EV93 predicts that AuAsO2 (P21/m) has a calculated E_gap of 1.7 eV. HSE predicts that Ir2PtNi (Pmmm) has a calculated E_gap of 0.0 eV. BEEF-vdW predicts that WIr2Cu (I4/mmm) has a calculated E_gap of 0.0 eV. HSE06+D3(BJ) gives MgVI3Br (C2/m) a calculated E_gap of 3.5 eV. SG4 predicts that In2AlN3 (P-3m1) (-2.4% (0001) biaxial strain) has a calculated E_gap of 1.3 eV. r²SCAN predicts that Zn3STe2 (P-3m1) has a calculated E_gap of 0.0 eV. optPBE-vdW gives BaSrFe2Rh2P4 (C222) a calculated E_gap of 0.0 eV. HSE predicts that Y3HfZn4 (P4/mmm) (with the lattice vectors of Sc3HfZn4) has a calculated E_gap of 0.0 eV. r2SCAN+SOC gives PtSSe (Pmn21) a calculated E_gap of 0.7 eV. GGA-PBEsol predicts that chalcopyrite CuBSe2 (+1.5% uniaxial deformation along [110]) has a calculated E_gap of 1.3 eV. HSE gives PtMg2 (Fm-3m) a calculated E_gap of 0.0 eV. HSE gives AlGa2NAs2 (Imm2) (+2.25% uniaxial deformation along [100]) a calculated E_gap of 0.5 eV. In experiments on unstrained GaN (wurtzite, P63mc), the band gap is 3.42 eV. GW (G₀W₀@PBEsol) gives wurtzite GaN (P63mc) (+1.2% uniaxial deformation along [11-20]) (remark: doubtful: the result may have an error that comes from the set-up or the analysis) a calculated E_gap of 3.0 eV. HSE predicts that Bi2TeO6 (Ccce) (with the lattice vectors of Bi2SeO6) has a calculated E_gap of 2.5 eV. AM05 predicts that ZnMoN2 (P63/mmc) ((10-10)-plane biaxial strain: +1.5%, cell clamped out of plane) (remark: doubtful: the gap is so narrow that the bands may be crossed or inverted) has a calculated E_gap of 0.1 eV. vdW-DF-C09 gives MoSTe (R3m) (+2% biaxial strain in the (0001) plane) a calculated E_gap of 0.3 eV. GGA-PBEsol predicts that SnGe2Si5 (Pmm2) has a calculated E_gap of 0.2 eV. HSEsol gives Hg3PbS3Te (Pmn21) a calculated E_gap of 1.3 eV. TPSS gives MgHfZn2 (Fm-3m) (with the lattice vectors of MgTiZn2) a calculated E_gap of 0.0 eV. r2SCAN+D3(BJ) gives Ga2SiSe (I-42d) a calculated E_gap of 1.4 eV. HSE predicts that SnVAsO6 (P312) (remark: not the ground state; doubtful) has a calculated E_gap of 1.1 eV. Experiment gives unstrained MoP (P-6m2) a band gap of 0 eV (a metal, no gap). HSE predicts that MoP (P-6m2) (+4.5% shear strain between [0001] and [11-20]) has a calculated E_gap of 0.0 eV. Measurements on WS2 (3R, R3m) at ambient pressure find an optical gap of 2.07 eV. rev-vdW-DF2 predicts that 3R-WS2 (R3m) (P = 0.5 GPa) has a calculated E_gap of 0.9 eV. HSE predicts that ZnIn2SnN4 (I-4) has a calculated E_gap of 0.8 eV. HISS+SOC predicts that NiAuIn (Imma) (+3% uniaxial strain along [010], other dimensions held) has a calculated E_gap of 0.0 eV. HSE06+D3(BJ) gives La2TeSeS (P2/m) a calculated E_gap of 1.7 eV. Measurements on unstrained B (phase not stated) find a band gap of 1.6 eV (298 K, indirect). HSE gives alpha-B (R-3m) (-2.4% biaxial strain in the (0001) plane) a calculated E_gap of 1.6 eV. HSE predicts that tetragonal SiS2 (+0.8% (001) biaxial strain) has a calculated E_gap of 4.3 eV. HSE predicts that Ruddlesden-Popper Sr3Fe2O6 (shear strain of +4.5% between the [001] and [110] directions) (remark: not the ground state; doubtful) has a calculated E_gap of 1.3 eV. N12 gives Cu3Sn2Pb (R32) (on the lattice of Ir3Sn2Pb) a calculated E_gap of 0.0 eV. In experiments on Ga3AlN4 (alloy, P63mc), the band gap is 3.95 eV (film, 106 nm, 300 K, spectroscopic ellipsometry). r2SCAN+rVV10 gives Ga3AlN4 (R3m) (-0.8% uniaxial deformation along [11-20]) a calculated E_gap of 2.6 eV. r2SCAN+SOC predicts that Cs4Cu4Te3Se (Cm) (-1.5% uniaxial deformation along [100]) has a calculated E_gap of 1.7 eV.